DFT results

* hexagonal MnPtAl intermetallic [P6₃/mmc], (101̄3)-oriented surface: r2SCAN E_surf 1.6 J/m^2
* Ba3Fe10SnO20 [C2/m]: r2SCAN+U E_f -2.0 eV/atom
* monoclinic Y₈Sc₁₈VN₂₇ (yttrium scandium vanadium nitride) [C2/m]: r2SCANh E_f -2.0 eV/atom
* monoclinic YSbO₄ [P2₁/c], nonmagnetic calculation: r2SCAN+rVV10 E_f -2.6 eV/atom
* delta-tungsten mononitride (0001) surface: r2SCAN WF 6.0 eV [measured: WN (phase not stated): work function = 5 eV]
* monoclinic Rb₂TaNiSe₄ (rubidium tantalum nickel selenide) [C2/c]: r2SCAN+rVV10 (remark: the magnetic order is undecided) highest magnetic moment on any atom 0.85 Bohr magnetons, μ_0M_s 0.05 T, energy of the lowest non-ferromagnetic order relative to the ferromagnetic state 0.0 meV per magnetic atom
* tetragonal HfTaCN [P4/mmm]: r2SCAN crystallographic density D_x 14.08 g/cm^3, cohesive energy (E_coh) 7.92 eV/atom, electronic density of states at the Fermi level N(E_F) 0.31 per eV per atom
* SrNi2Ge [P63/mmc], (0001) surface, no spin: r2SCAN WF 2.4 eV
* hexagonal CaAgP (calcium silver phosphide) [P6̄2m]: r2SCAN calculated VBM–CBM gap 0.0 eV
* Mn2Fe3 [C2/c], (20-1) surface: r2SCAN E_ad (intact NH₃, r2SCAN) -0.89 eV
* Sc3AsTe2 [R-3m]: PBEsol bulk modulus B_0 78 GPa
* triclinic Ag₁₆Hg₇PdGe₈O₃₂ [P1]: r2SCAN E_f -0.8 eV/atom
* triclinic Cs₂₄Cr₇MoO₂₈ (cesium chromium molybdenum oxide) [P1]: r2SCAN+U net magnetization 0.0 Bohr magnetons per atom
* monoclinic MoMnAs₂ (molybdenum manganese arsenide) [P2₁/m]: r2SCAN G-modulus 68 GPa, Young modulus 168 GPa
* hexagonal ReOs₃ intermetallic [P6₃/mmc], (0001)-oriented surface: r2SCAN E_surf 3.2 J/m^2
* orthorhombic Er₂Cu₃Si (erbium copper silicide) [Pmm2], (102)-oriented surface: r2SCAN (remark: on the CuSi side of (102), next to Cu and Er) r2SCAN dissociative adsorption energy of CO₂ (adjacent fragments) -2.93 eV
* tetragonal CaLaIr₄Ga₄ intermetallic [P4/mmm]: r2SCAN bulk modulus B_0 123 GPa
* tetragonal AgCuAl₂S₄ (silver copper aluminum sulfide) [I4̄2m]: HSE06 cell volume per atom 20 A^3/atom
* Ag3BiSe3 [R3c], (10-11) surface: r2SCAN+rVV10 E_surf 0.4 J/m^2
* orthorhombic BaCu₂Ga₃ intermetallic [Cmcm], (110)-oriented surface: RPBE RPBE-calculated nitrogen adsorption energy ΔE_N* 0.22 eV
* Sr8Pd23MoO32 [I-4m2]: HSE06 (remark: the magnetic order is undecided) net magnetization 0.0 Bohr magnetons per atom
* tetragonal SmCoGa₅ intermetallic [P4/mmm]: r2SCAN bulk modulus B_0 94 GPa
* RuSi4P4 [P1]: HSE06 calculated VBM–CBM gap 2.2 eV [measured: band gap = 1.9 eV (powder, diffuse reflectance)]
* monoclinic Sc₂TaC₂ (scandium tantalum carbide) [C2/c]: r2SCAN surface energy γ of the lowest-energy face in its most stable termination at the carbon-rich limit 1.71 J/m^2, work function of the most stable termination of the lowest-energy surface in the C-rich limit 3.26 eV
* double perovskite barium manganese tungstate [Fm3̄m]: HSE06 calculated VBM–CBM gap 3.3 eV
* tetragonal Ta₂Cu intermetallic [I4/mcm]: PBEsol bulk modulus B_0 217 GPa
* triclinic BaSrCeBiO₆ [P1̄]: HSE06 calculated smallest direct band-gap energy E_g,dir 1.71 eV
* monoclinic Ba₆Ge₂O [P2₁/c], H interstitial defect (Hᵢ): the study of a defect (r2SCAN, against HSE06's band edges) defect formation energy (DFE) with E_F at the center of the band gap, under defect-favoring growth conditions -0.16 eV
* monoclinic Ge₃AsP₂ [C2/m]: an optimally tuned hybrid (PBE-based, with a spin-orbit correction) calculated band gap indirectness (E_dir − E_g) from the optimally tuned hybrid 0.06 eV
* cubic Ti₅Fe₃ intermetallic [Im3̄m]: r2SCAN crystallographic density D_x 5.79 g/cm^3, energy relative to competing phases 87 meV per atom, cohesive energy (E_coh) 4.76 eV/atom, electronic density of states at the Fermi level N(E_F) 0.72 per eV per atom
* monoclinic Rb₂ZrTe₃ (rubidium zirconium telluride) [P2₁/c]: r2SCAN bulk modulus B_0 16 GPa
* rhombohedral Ba₃NiO₄ (barium nickel oxide) [R3̄]: r2SCAN+U bulk modulus B_0 77 GPa